Computed values

NaLuRhSb in P-43m | SCAN (remark: doubtful: it includes the strain energy of another functional's geometry) | heat of formation: -0.52 eV atom⁻¹
Li8AgAuBr6 in Immm, No. 71 | r2SCAN | hole effective mass (harmonic mean over directions): 0.372 m_e
LaLuCl2Br4 in C2, No. 5 | rev-vdW-DF2 | heat of formation: -2.25 eV atom⁻¹
MgZnSn2O6 in R3, No. 146 | MACE-MPA-0 (machine-learned potential) | lowest q = 0 optical phonon frequency ν_opt (minus sign if imaginary): 117.8 1/cm
Cu2HgSiS4 in I-42m, at 4 GPa | r2SCAN | electron effective mass m*: 0.20 m_e
TiPd in P4/nmm, No. 129 | optB86b-vdW | DOS within ~0.2 eV of EF: 1.071 states/eV per atom | average Fermi velocity: 2.573 10⁵ m/s
wurtzite-stannite Ag2HgSnSe4, under uniaxial strain of +2% in the [010] direction | r2SCAN | theoretical VBM–CBM gap: 0.00 eV
La2TaNbN4O2 in Pm, No. 6 | r2SCAN (remark: doubtful) | hole effective mass (harmonic mean over directions): 1.489 m_e
Ta3NbRu4 in I4/mmm, No. 139, +1.6% strain along [110], no Poisson relaxation | rev-vdW-DF2 | DOS within ~0.2 eV of EF: 0.858 states/eV per atom
Zn3SeTe2 in C222, No. 21, ε_biax = -0.75% in the (001) plane | MACE-MPA-0 (machine-learned potential) | E_strain: 0.628 meV per atom | mean in-plane normal stress in the tension-positive convention: -0.543 GPa
V3GaC in Pm-3m, No. 221 | PET-OMat-S (machine-learned potential) | B0: 184 GPa
AgCuCdSiTe4 in I-4, No. 82 | PET-OMat-S (machine-learned potential) | elastic modulus C44: 23.60 GPa | Poisson's ratio νH in the Hill approximation: 0.327 | longitudinal acoustic velocity (polycrystalline average): 3.398 km s⁻¹ | transverse sound velocity vt of the polycrystalline aggregate: 1.724 km s⁻¹ | ΘD (elastic): 184.2 K
Nb2TiZr2N5 in R3m, No. 160, at the lattice parameters of Cr2TiZr2N5 | PBEsol | DOS within ~0.2 eV of EF: 0.341 states/eV per atom
Sc5GaTe4 in I4/m, at 0.5 GPa | LDA | DOS within ~0.2 eV of EF: 0.530 states/eV per atom
C6H6 in Pbca, +0.75% biaxial strain in the (010) plane | MN12-SX | theoretical Eg^dir: 5.410 eV; vs lab value: unstrained C6H6 (Pbca): band gap 7.6 eV (lower end of the quoted range of measured gaps)
lithium triniobate in P21/c, No. 14 | r2SCAN | lowest q = 0 optical phonon frequency ν_opt (minus sign if imaginary): 60.70 1/cm | average high-frequency dielectric constant: 5.161 | mean long-wavelength refractive index: 2.272